First-principles data

Task: estimate the r2SCAN result for CuInSc [Pmma].
Answer: average net Bader charge per Sc atom 1.51 e, average net Bader charge per Cu atom -1.05 e and average net Bader charge per In atom -0.47 e

Q: What does r2SCAN give for CuMnPt₆ [P4/mmm]?
A: The average net Bader charge per Mn atom is 1.14 e, the average net Bader charge per Pt atom is -0.27 e and the average net Bader charge per Cu atom is 0.49 e.

Task: estimate the r2SCAN result for Ba₃In₂Si₃ [Cmcm].
Answer: lightness in the CIE L*a*b* color space 76, a* 0.00, CIELAB b* -3 and chroma C* 3

Q: What does r2SCAN give for the 121Sb nuclear gamma resonance (NGR) spectrum of Rh₉Sb₃Si₂Y₃ [P-62m]?
A: The chemical isomer shift of antimony with respect to InSb is 1.87 mm/s, the quadrupolar coupling constant at the Sb nucleus is 1.06 mm/s, the Sb-site Vzz is -2.42 ×10²¹ V/m² and the ηQ(Sb) is 0.29.

Task: estimate the r2SCAN+rVV10 result for BaHo₂Te₄ [Pnma].
Answer: average net Bader charge per Ba atom 1.41 e, average net Bader charge per Ho atom 1.79 e and average net Bader charge per Te atom -1.25 e

Task: estimate the r2SCAN result for LaOPb [P4/nmm].
Answer: volume per atom 24.3 Å^3/atom

Task: estimate the r2SCAN+U+rVV10 result for Co(N2H5)2(SO4)2 [P-1].
Answer: E(VB) − E(VB−1) in the spin channel of the valence-band maximum 0.14 eV

Q: What does r2SCAN give for Pt₂ScSi₂ [P4/nmm]?
A: The bulk resistivity times mean free path along the axis where the product is largest is 16.3 ×10⁻¹⁶ Ω m².

Q: What does HSE06 give for C₁₈H₃₀N₈NiO₁₀ [P-1]?
A: The calculated smallest valence-to-conduction band separation at the same k-point is 3.61 eV.

Q: What does r2SCAN+rVV10 give for Cl₆Na₂PuTl [R3]?
A: The magnetic moment is 0.50 μB/atom.

Q: What does r2SCAN give for AlPt₉Ta₂ [P4/mmm]?
A: The calculated SOC-corrected band gap is 0.00 eV.

Q: What does r2SCAN+rVV10 shifted to the HSE06 gap give for CoRbSe₃Zr [P2₁/m]?
A: The 589 nm refractive index along an indicatrix axis inclined at 26° to a is 2.66, the index of refraction for b-polarized light (589 nm) is 3.15 and the index of refraction at 589 nm for light polarized 50° from the c-axis is 3.59.

Q: What does r2SCAN+rVV10 give for ClIPdTe [P-1]?
A: The Te-site Vzz is 58.9 ×10²¹ V/m², the ηQ(Te) is 0.26, the I-site Vzz is -26.5 ×10²¹ V/m², the ηQ(I) is 0.52, the absolute value of the nuclear quadrupole coupling constant of iodine is 441 MHz and the highest-frequency I NQR line is 126 MHz.

Q: What does r2SCAN+rVV10 give for La3Te2S [C2/m]?
A: The ε″ (interband, 3 eV) is 3.7 and the ε″ (interband, 5 eV) is 7.7.

Task: estimate the r2SCAN result for O₁₃Pb₄Sb₃Zr [R3m].
Answer: DOS at EF 0.13 per eV per atom

Task: estimate the r2SCAN result for Al₅Ta₃ [Cmmm].
Answer: C11 253 GPa, C12 83.9 GPa, C13 144 GPa, C22 228 GPa, C23 119 GPa and C33 199 GPa

Task: estimate the r2SCAN result for FeNi₆Pd₂ [C2/m].
Answer: C46 1.5 GPa

Task: estimate the r2SCAN+rVV10 result for PaRb₂Te₄Tl [P2/m].
Answer: Pa 5f orbital occupancy per atom 1.7, protactinium 5f band centre (filled states only, valence band top at zero) -1.15 eV, Te 5s orbital occupancy per atom 1.7, tellurium 5s band centre (filled states only, valence band top at zero) -10.32 eV, Te 5p orbital occupancy per atom 4.5 and tellurium 5p band centre (filled states only, valence band top at zero) -1.84 eV

Q: What does r2SCAN+rVV10 give for Br₆GeHoTl [P312]?
A: The energy separation between the two highest valence bands is 0.99 eV.

Q: What does r2SCAN give for AgBiCu₄ [F-43m]?
A: The lightness in the CIE L*a*b* color space is 83, the a* is 2, the CIELAB b* is 6 and the chroma C* is 6.

Q: What does r2SCAN+U give for NiSiF6 [P-31c]?
A: The energy above the hull (EAH) is 20 meV/atom and the volumetric mass density is 4.03 g/cm³.

Task: estimate the r2SCAN result for ordered AuIn₀.₅Al₀.₅ [P2₁/m].
Answer: shortest Au–Al bond length 2.56 Å and shortest Au–In bond length 2.82 Å

Task: estimate the r2SCAN result for LaMg₃ [P6₃/mmc].
Answer: volume per atom 27.6 Å^3/atom
As measured, LaMg3 (Fm-3m) has a volume of 26.29 Å³/atom (diffraction).

Q: What does r2SCAN+rVV10 give for MnSn4Te5 [I4]?
A: The volume per atom is 30.4 Å^3/atom.